Simulation summary

| Compound | Symmetry | System | Theory | Remark | Result | measured |
|---|---|---|---|---|---|---|
| ZrS<sub>2</sub> | - | freestanding sheet, +1% biaxial strain in its plane | DFT (LDA) | without LO-TO splitting | top zone-centre optical mode 341 cm⁻¹ | - |
| C11b WSi<sub>2</sub> | - | -3.6% biaxial strain in the (001) plane | DFT (LDA) | - | cell volume per atom 12.4 A^3/atom | unstrained WSi2 (I4/mmm): volume = 13.48 Å³/atom (diffraction) |
| Mg<sub>3</sub>SeTe<sub>2</sub> | Imm2 | - | DFT (LDA) | - | computed smallest valence-to-conduction band gap at the same k-point 1.960 eV | - |
| PtCdC<sub>2</sub> | P4/nmm | at 5 GPa | DFT-PBE | - | cell volume per atom 13.3 A^3/atom | - |
| Sr<sub>2</sub>ZrSnO<sub>6</sub> | Amm2 | - | MACE-MPA-0+D3(BJ) (machine-learned potential) | without LO-TO splitting | top zone-centre optical mode 762 cm⁻¹ | - |
| V<sub>2</sub>Al<sub>5</sub> | P4/mbm | +1% biaxial strain in the (001) plane | DFT-PBEsol | - | (001) out-of-plane strain -0.324 % | - |
| ordered In<sub>0.5</sub>Ga<sub>0.5</sub>P | P3m1 | +1.6% biaxial strain in the (0001) plane, other dimensions held | GFN1-xTB (tight binding) | - | strain energy per atom 6.063 meV atom⁻¹; avg. in-plane stress (+ = tension) 2.437 GPa | - |
| CoPt<sub>2</sub>Ni | P3m1 | -3% biaxial strain in the (0001) plane | DFT-PBEsol | - | (0001) out-of-plane strain 2.508 % | - |
| PbTiO<sub>2</sub>S | P4/mmm | - | PW91 | doubtful: it includes the strain energy of another functional's geometry | E<sub>f</sub> -1.75 eV per atom | - |
| TaPt<sub>3</sub>S<sub>2</sub>Se<sub>6</sub> | Pm | -2% biaxial strain in the (010) plane | PBE+D3(BJ) | - | cell volume per atom 19.7 A^3/atom | - |
| ordered Hf<sub>0.4</sub>Zr<sub>0.4</sub>Ti<sub>0.2</sub>N | Immm | - | DFT-PBEsol | - | near-Fermi-level density of states (DOS, window half-width ≈ 0.2 eV) 0.329 states/eV per atom | - |
| hcp Sn | P63/mmc | - | BLYP | - | cell volume per atom 31.9 A^3/atom | Sn (I41/amd): volume = 27.05 Å³/atom (diffraction) |